According to r2SCAN+rVV10, from the Fermi surface, PdTe₆Th₂ (C2/m) has a mean plasma frequency of 2.49 eV.

At the r²SCAN level, CoHO₂ (R3m) shows a net moment of 0.0 μB/atom.

At the HSE level, syngenite K₂Ca(SO₄)₂·H₂O shows a calculated band gap of 7.5 eV.

According to r²SCAN, Ho2Ni2AlB6 (Cmmm) has a density of 7.61 g/cm³, an energy above competing phases of 12 meV/atom and a states at Fermi level of 0.34 per eV per atom.

At the r²SCAN level, BaGa₄Sr (P6/mmm) shows a volume of 27 Å³/atom.

According to GGA-PBE, YCo4B (P6/mmm) has a largest atomic moment of 1.66 μB, a magnetisation of 0.57 T, a size of the spin polarisation at Fermi level of 69 % and a lead of parallel spins over the best other order of 22 meV per magnetic atom. In the lab, YCo4B (P6/mmm) shows an ordered moment of 1.6 μB (for Co, the larger of two different cobalt moments) and a saturation moment per atom of 0.45 μB (4.2 K, magnetization isotherms up to 9 T).

At the HSE level, C₂HgN₂ (I4̄2d) shows a calculated band gap of 6.0 eV.

According to r2SCAN+rVV10, ScZn₁₂ (I4/mmm) has a volume of 14 Å³/atom. Experimentally, ScZn12 (I4/mmm) has a volume of 15.36 Å³/atom (diffraction).

At the r2SCAN+rVV10 level, Pt₂SbTe (R3m) shows a volume of 22 Å³/atom.

At the r2SCAN+rVV10 level, Br₄Cd₅Sb₂ (I4̄) shows a net moment of 0.0 μB/atom.

At the r2SCAN+rVV10 level, AgTe₂TlZn (I4̄m2) shows a density of 7.58 g/cm³, an energy above competing phases of 84 meV/atom and a cohesive energy of 2.72 eV/atom.

At the r2SCAN, of the electrons alone, at long wavelengths level, AgAsCl₆Na₂ (R3) shows a birefringence of 0.043 and a refractive index of 2.013.

At the r²SCAN level, MoReBC (P3m1) shows a density of 12.05 g/cm³, a cohesive energy of 6.89 eV/atom and a states at Fermi level of 0.234 per eV per atom.

According to r2SCAN+rVV10, As₄Si₂Sr₃ (C2/c) has a free path beyond which half of the heat is carried at 300 K by the Boltzmann equation in r2SCAN of 33.1 nm, a mean lattice thermal conductivity with one isotope of each element at 300 K by the Boltzmann equation in r2SCAN of 3.66 W/(m K), a share of the heat-carrying phonons' scattering that is by four-phonon collisions at 300 K by the Boltzmann equation in r2SCAN of 8 %, a lattice thermal conductivity in its best direction at 300 K by the Boltzmann equation in r2SCAN of 4.39 W/(m K) and a share of the lattice thermal conductivity in r2SCAN with dispersion forces at 300 K that is left in grains of 50 nm of 59 %.

According to r2SCAN+rVV10, GaIr₂Lu₂ (Immm) has a density of 14.12 g/cm³, an energy above competing phases of 6 meV/atom, a cohesive energy of 6.45 eV/atom and a states at Fermi level of 0.41 per eV per atom.

At the r2SCAN+rVV10 level, BaGa₂Te₄ (Cccm) shows a hole mass in the heaviest direction of 0.96 mₑ, a holes' distance to the next band at their edge of 0.00 eV, an electrons' least distance to the next band, among the states near their edge of 1.34 eV, a holes' least distance to the next band, among the states near their edge of 0.00 eV, a distance from the electrons' edge to the other spin's of 0.00 eV and a distance from the holes' edge to the other spin's of 0.00 eV.